First-principles data

crystal, symmetry, case, method, result, measured
LiBa4Ta3O12, P63mc, -, RPBE, lattice parameter a 5.899 angstrom; c lattice constant 19.512 angstrom, "a = 5.802, c = 19.085 Å (8H perovskite)"
BaFeF4, Cmc21, -, r2SCAN+D4, lattice parameter a 4.299 angstrom; unit-cell edge length b 14.785 angstrom; c lattice constant 5.663 angstrom, a = 4.24 Å (on the paper's own axes)
Yb2Ti2O7, #227, -, revTPSS, lattice parameter a 10.048 angstrom, "a = 10.02 Å (cubic pyrochlore, 250 K, neutron powder diffraction)"
K3Nb2AsSe11, Cc, on the r2SCAN+rVV10 structure, HSE, theoretical lowest direct bandgap 2.01 eV, -
strontianite (SrCO3), -, -, SCAN, bulk modulus B 66 GPa, "bulk modulus = 58 GPa (strontianite, isothermal, pressure derivative assumed 4, DAC compression)"
Nb2SnC MAX phase, #194, -, HSE, bulk modulus B 182 GPa, "bulk modulus = 180 GPa (211 MAX phase, hexagonal, powder, 300 K, high-pressure synchrotron XRD in DAC)"
Tl2Hg3Se4, C2/c, on the r2SCAN+rVV10 structure, CAM-B3LYP, theoretical bandgap 4.23 eV, optical gap = 1.57 eV (at an unstated temperature)
AuI, P42/ncm, -, MS2, lattice parameter a 4.216 angstrom; c lattice constant 14.776 angstrom, "a = 4.35, c = 13.73 Å (tetragonal, powder)"